| compound | space group | case | lab value | method | remark | highest phonon wavenumber at q = 0 (without LO–TO splitting) [cm^-1] |
|---|---|---|---|---|---|---|
| hexagonal gallium nitride | - | +1% equibiaxial strain in (0001) | unstrained GaN (P63mc): highest zone-centre phonon = 692 cm⁻¹ (300 K, inelastic x-ray scattering) | GFN1-xTB (tight binding) | without LO-TO splitting | 457 |
| rock-salt sodium bromide | - | -1.2% equibiaxial strain in (001) | NaBr (Fm-3m): highest zone-centre phonon = 135 cm⁻¹ (film, far-infrared transmission) | AM05 | without LO-TO splitting | 137 |
| Zn2MgO3 | Imm2 | - | - | DFT-PBEsol | without LO-TO splitting | 540 |
| lanthanum niobate | P-4m2 | - | LaNbO4 (C2/c): highest zone-centre phonon = 803 cm⁻¹ (at room temperature, by Raman spectroscopy, on a polycrystal) | DFT-PBE | without LO-TO splitting | 612 |